DFT results

r2SCAN+D4 gives monoclinic C4S2F12 (space group P21/c) an average volume per atom of 12.6 Å³/atom.
r2SCAN+rVV10 predicts that rhombohedral NaBS2 (space group R-3c) has an average volume per atom of 19.8 Å³/atom. Measurements on it find a volume of 20.65 Å³/atom (diffraction).
r²SCAN predicts that monoclinic Sr4NdMn5O15 (space group C2/m) has an average volume per atom of 11.0 Å³/atom.
r2SCAN+rVV10 gives orthorhombic Pb5Bi2S8 (space group Cmcm) an average volume per atom of 26.1 Å³/atom.
r²SCAN gives epsilon-Fe2N-type W2C an average volume per atom of 12.5 Å³/atom.
r²SCAN gives tetragonal V4Mo3Al (space group P4/mmm) an average volume per atom of 14.3 Å³/atom.
r²SCAN gives Mn4FeGe3 (space group P-31m) an average volume per atom of 13.9 Å³/atom.
r2SCAN+rVV10 gives triclinic Ba(C6H4O2N)(NO3) (space group P-1) an average volume per atom of 11.3 Å³/atom. Experimentally, it has a volume of 11.75 Å³/atom (295 K, diffraction).
r²SCAN predicts that Sc2Sb (space group P4/nmm) has an average volume per atom of 23.2 Å³/atom. As measured, Sc2Sb (P4/nmm) has a volume of 23.09 Å³/atom (293 K, diffraction).
r²SCAN predicts that orthorhombic BaMg5Hg2 (space group Immm) has an average volume per atom of 26.3 Å³/atom.
r²SCAN gives BaAg3Al2 (space group P6/mmm) an average volume per atom of 21.9 Å³/atom.
r²SCAN predicts that orthorhombic ScMg2Al (space group Pmmm) has an average volume per atom of 20.5 Å³/atom.